- natrite (Na2CO3), +3% [001] uniaxial strain, lateral dimensions fixed: PBEsol average nearest-neighbor distance ⟨d_NN⟩ 1.687 angstrom, shortest center-to-vertex distance in the C coordination polyhedron 1.298 angstrom, longest C–X distance (X = first-shell neighbor) 1.298 angstrom
- Pb2SSe [R-3m]: PBE relative total energy (R3m phase taken as zero) -179.2 meV/atom
- Mo1 S2 Se2 W1 [P3m1, no. 156], under biaxial strain of +3% in the (0001) plane: PBE+D3(BJ) strain along the (0001) plane normal -1.033 %
- AgTe3 [Im-3m], -1.5% uniaxial strain along [111]: LDA energy relative to the unstrained structure 0.774 meV/atom, tension-positive uniaxial stress -0.598 GPa
- Al1 N6 Sc4 Y1 [P4mm, no. 99]: PBEsol lattice parameter along the a axis 3.189 angstrom, c 13.44 angstrom, crystal density 4.615 g/cm^3, average nearest-neighbor distance ⟨d_NN⟩ 2.142 angstrom, shortest center-to-vertex distance in the Sc coordination polyhedron 2.052 angstrom, longest Sc–X distance (X = first-shell neighbor) 2.277 angstrom
- Al1 Ga2 In1 S6 [Cm, no. 8]: PBE ΔH_f -0.68 eV/atom
- Bi1 O2 [P42/mnm, no. 136]: PET-OMat-S (machine-learned potential) average volume per atom 16.0 Å³/atom; vs experiment: Bi1 O2 (P21/m): volume = 23.80 Å³/atom (298 K, diffraction)
- Al3 Co4 Hf1 [Im-3m, no. 229]: PBE ΔH_f -0.50 eV/atom
- Ba1 Ge1 Hg1 Se4 [Ama2, no. 40], under +5.4% shear between [001] and [010]: PBE calculated min. direct gap 1.334 eV; vs experiment: unstrained Ba1 Ge1 Hg1 Se4 (Ama2): optical gap = 2.49 eV (at an unstated temperature)
- B1 Si2 Ta1 [P3m1, no. 156]: r2SCAN crystal density 7.496 g/cm^3, average nearest-neighbor distance ⟨d_NN⟩ 2.279 angstrom, lattice parameter along the a axis 3.476 angstrom, c 5.249 angstrom, average Si-site bond length (first coordination sphere) 2.250 angstrom
- ordered Mg0.8Zn0.2O [I4/m, no. 87], under biaxial strain of -2% in the (001) plane: PBEsol (remark: doubtful) direction-averaged hole mass m_h (harmonic mean) 1.775 m_0
- ordered Al0.75Ga0.25P [P-43m, no. 215], (111)-plane biaxial strain: +1.6%, cell clamped out of plane: PBE average nearest-neighbor distance ⟨d_NN⟩ 2.397 angstrom, shortest center-to-vertex distance in the P coordination polyhedron 2.394 angstrom, longest P–X distance (X = first-shell neighbor) 2.422 angstrom